When the neutral point defect V_Te (next to 6 Sn) in In1 Sn3 Te4 in P4/mmm (32-atom cell) is calculated with HSE03, the average DOS within approximately ±0.4 eV of the Fermi level is 0.258 states/eV per atom.

When the point defect Cd_In (12-fold site) in Au1 In5 La1 in P4/mmm (1 in 20) is calculated with HSE06, the average DOS within approximately ±0.4 eV of the Fermi level is 0.362 states/eV per atom.

We ran GGA-PBEsol on In substituting for Pd in LaPd2Al3 in P6/mmm (1 in 12) and found that its average DOS within approximately ±0.4 eV of the Fermi level is 0.440 states/eV per atom.

We ran HISS on Ag1 Au6 Sn8 in R-3 and found that its average DOS within approximately ±0.4 eV of the Fermi level is 0.330 states/eV per atom.

We ran GGA-PBEsol on the point defect Ir_Mn in full-Heusler MnCo2Ge (1 in 8) and found that its average DOS within approximately ±0.4 eV of the Fermi level is 0.508 states/eV per atom, its DOS spin polarization near E_F is 29.34 %, its M_tot per cell is 38.01 μ_B and its largest local magnetic moment (spin contribution) is 3.007 μ_B.

When the point defect Ta_Hf in Ga6 Hf1 Pt1 in R-3m (12.5% Ta) is calculated with LDA, the average DOS within approximately ±0.4 eV of the Fermi level is 0.300 states/eV per atom.

We ran GGA-PBEsol on Sr2Cr3As2O2 in C2 and found that its average DOS within approximately ±0.4 eV of the Fermi level is 0.508 states/eV per atom, its DOS spin polarization near E_F is 39.11 % and its largest local magnetic moment (spin contribution) is 2.702 μ_B. In experiments on Sr2Cr3As2O2 (I4/mmm), the ordered moment is 3.1 μB (for Cr, 4 K, neutron powder diffraction).

We ran HSE06 on the point defect Ta_Sc in Bi1 Sc2 Se1 in R-3m (1 in 14) and found that its average DOS within approximately ±0.4 eV of the Fermi level is 0.319 states/eV per atom.

When the point defect Zr_Sc (8-fold site) in Ni2 Pt1 Sc3 in P4/mmm (1 in 12) is calculated with GGA-PBEsol, the average DOS within approximately ±0.4 eV of the Fermi level is 0.699 states/eV per atom.

When Ag4 Ba1 Mg6 in P-6m2 is calculated with r²SCAN, the average DOS within approximately ±0.4 eV of the Fermi level is 0.516 states/eV per atom.

We ran GGA-PBEsol on Co3 Ir2 in I4/mmm and found that its average DOS within approximately ±0.4 eV of the Fermi level is 1.213 states/eV per atom, its DOS spin polarization near E_F is -28.66 % and its largest local magnetic moment (spin contribution) is 1.746 μ_B.

When Mn2 W1 in Fd-3m is calculated with HSEsol, the average DOS within approximately ±0.4 eV of the Fermi level is 0.800 states/eV per atom.